Computed values

We ran MACE-MPA-0 (machine-learned potential) on Ba3O9SrTa2 in No. 164 and found that its V/N is 16 Å³ per atom. When Ba3O9SrTa2 (P63/mmc) is measured, the volume is 16.34 Å³/atom (diffraction).

When a neutral missing K atom (v_K) in F6KMnRb in No. 216 (36-atom cell) is calculated with DFT (PBEsol), the computed largest Eg near the Fermi energy is 2.273 eV and the computed E_gap (HOMO-LUMO) is 0.000 eV.

We ran HSE06 hybrid DFT on ordered Ga0.6Al0.4P0.8Sb0.2 in No. 5 and found that its a-axis length is 5.595 Å, its unit-cell parameter b is 28.02 Å, its c lattice constant is 3.955 Å, its mass per unit volume is 3.852 g/cm^3, its average nearest-neighbor distance ⟨dNN⟩ is 2.405 Å and its mean P–neighbor distance (4 nearest neighbors) is 2.387 Å.

When Cd3S2Te in P3m1 is calculated with HSE06 hybrid DFT, the a-axis length is 4.314 Å, the c lattice constant is 10.62 Å, the mass per unit volume is 5.131 g/cm^3, the average nearest-neighbor distance ⟨dNN⟩ is 2.590 Å and the shortest interatomic distance is 2.535 Å.

We ran OFR2 on the BGa4NP4(010) surface in No. 8 (7.2 Å film) (remark: doubtful: it includes the strain energy of another functional's geometry) and found that its surface energy per unit area is 0.7 J/m^2.

We ran PBEsol+DMFT on Ti5Te4 in I4/m and found that its max. long-lived d moment (PM state) is 0.243 μ_B, its highest instantaneous on-site magnetic moment of the d electrons is 1.705 μ_B and its ratio of the quasiparticle effective mass to the band mass is 1.295.

When a vanadium atom occupying a Ga lattice site in D03 Fe3Ga (1 in 8) is calculated with PBEsol+DMFT, the max. long-lived d moment (PM state) is 2.453 μ_B and the highest instantaneous on-site magnetic moment of the d electrons is 2.697 μ_B.

We ran DFT (PBEsol) on rutile TiO2 in P42/mnm and found that its computed band-gap energy is 1.8 eV. In the lab, TiO2 (P42/mnm) shows a band gap of 3.02 eV (rutile).

When a Hg atom occupying a Ga lattice site (Hg_Ga) (site 2 of 2) in Ga6MgZr in No. 123 (1 in 24) is calculated with DFT (PBEsol), the energy of substitution is 0.3 eV.

When a P atom occupying a S lattice site (P_S) (site 1 of 3) in a sheet of S3SnTeZr (1 in 18) is calculated with r2SCAN meta-GGA, the energy of substitution is 2.1 eV.

We ran HSE06 hybrid DFT on the (11-20) surface of ScIn3GaN5 in R3m (6.9 Å film) and found that its IP is 5.4 eV.

When the As2AuIn(010) surface in No. 12 (7.4 Å film) is calculated with r2SCAN meta-GGA, the DOS within ~0.2 eV of EF is 0.397 states/eV per atom.

We ran rMS-RPBEl on a neutral Zn-on-Cr antisite (Zn_Cr) in Cr4MnS8Zn in No. 216 (28-atom cell, from the pure elements) (remark: doubtful: it includes the strain energy of another functional's geometry) and found that its E_form is 2.0 eV.

We ran evGW0@r2SCAN on ordered Mg1.5Zn0.5GeO4 in No. 166 and found that its computed largest Eg near the Fermi energy is 5.518 eV and its computed E_gap (HOMO-LUMO) is 5.518 eV.

When a Cl atom occupying a Se lattice site (Cl_Se) (site 1 of 7) in ordered PtSe1.75Te0.25 in No. 156 (1 in 21) is calculated with PET-OMat-S (machine-learned potential) (remark: doubtful: it includes the strain energy of another functional's geometry), the energy of substitution is 0.2 eV.

When a (0001) film of CuPt2 (about 13 Å thick) is calculated with DFT (PBEsol) (remark: doubtful), the DOS within ~0.2 eV of EF is 1.078 states/eV per atom.

When a neutral missing Mo atom (v_Mo) in C4MoSi3 in No. 25 (32-atom cell, from the pure elements) is calculated with r2SCAN+SOC, the E_form is 2.3 eV.

When Ag10AuPt in No. 8 is calculated with EAM (force field), the compression modulus is 107 GPa.

We ran r2SCAN+D3(BJ) on SSeSn in No. 7 and found that its V/N is 29 Å³ per atom.

When Hf4MgNi6Ti in No. 44 is calculated with r2SCAN meta-GGA, the V/N is 15 Å³ per atom.

We ran DFT (PBEsol) on a Cr atom occupying a Si lattice site (Cr_Si) in wadsleyite (Mg2O4Si) in No. 74 (1 in 4) (remark: doubtful: two programs disagree under PBEsol) and found that its max. atomic spin moment ms is 1.778 μ_B.

When the (11-20) surface of LiRuO3 in R-3c (7.6 Å film) is calculated with HSE06 hybrid DFT, the computed band-gap energy is 0.0 eV.

We ran PET-MAD-S 1.6 (machine-learned potential) on Cd3Hg6Se4Te8Zn3 in No. 5 and found that its compression modulus is 44 GPa.

We ran r2SCAN meta-GGA on a neutral Ti vacancy in Ti2Al5 in I4/mmm (35-atom cell) and found that its average outward breathing displacement of the defect's nearest neighbours is -0.023 Å and its largest displacement of a host atom is 0.097 Å.

When LuS2TeY in No. 5 is calculated with DFT (PBEsol) (remark: doubtful: it relaxed to a cell whose proportions differ from the given one's by over 8%), the V/N is 28 Å³ per atom.

We ran DFT (PBEsol) on C4Si3Ti in No. 8 and found that its transverse acoustic velocity vT in polycrystalline form is 5.739 km/s and its Debye temperature ΘD from the average sound velocity is 855.8 K.

When the NiPd2Sb6(10-10) surface in No. 162 (22.9 Å film) is calculated with BEEF-vdW, the DOS within ~0.2 eV of EF is 0.509 states/eV per atom.

We ran HSE06 hybrid DFT on AsBaO8PTi in No. 143 and found that its energy at which optical absorption first reaches 10 per micrometre is 4.792 eV, its power reflection coefficient at 589 nm is 9.034 %, its refractive index n (λ = 589 nm) is 1.859, its k at 589 nm is 0.000, its refractive index n (λ = 193 nm) is 1.814 and its k at 193 nm is 0.335.

When ordered CoGa0.2Al0.8 in No. 123 is calculated with vdW-DF3-opt2, the DOS within ~0.2 eV of EF is 0.504 states/eV per atom.

We ran HSE12 on BiCuSn in No. 216 and found that its computed band-gap energy is 0.0 eV.

When the CrKS2(11-20) surface in No. 164 (3.6 Å film) is calculated with DFT (PBEsol), the net magnetization is 0.8 μB/atom.

We ran DFT-LDA on the MnTa2W(110) surface in No. 225 (6.6 Å film) (remark: doubtful) and found that its net magnetization is 0.3 μB/atom.